AuLiS2 (#131) by r²SCAN+rVV10 → formation energy -0.56 eV per atom
LiGaBr4 (Cmcm) by rev-vdW-DF2 → volume 27.7 Å³ per atom
FeBaO2F (#123) by r2SCAN → density-of-states mass of the electrons 24.53 mₑ, electron mass in the lightest direction 9.05 mₑ, electron mass in the heaviest direction 33.31 mₑ, electrons' distance to the next band at their edge 0.11 eV, density-of-states mass of the holes 4.24 mₑ, hole mass in the lightest direction 0.43 mₑ
wurtzite GaSb by HSE06+D3 → computed band gap 0.81 eV [lab value: GaSb (P63mc): band gap 0.84 eV (nanostructure, monochromated valence EELS onset)]
TeSeO4 (#9) by HSE06 → computed least direct gap 4.87 eV
PdCs2S2 (#71) by r²SCAN+rVV10 with independent particles and HSE06's gap, at 589 nm → birefringence at 589 nm, if that lies below the direct gap 0.760, refractive index at 589 nm, if that lies below the direct gap 2.49
BeRb2SiO4 (#5) by r2SCAN → net magnetic moment 0.00 μB per atom
Pd2OCl2 (I41/amd) by r²SCAN+rVV10 → density 5.08 g/cm³, energy above competing phases 40 meV/atom, cohesive energy 3.50 eV/atom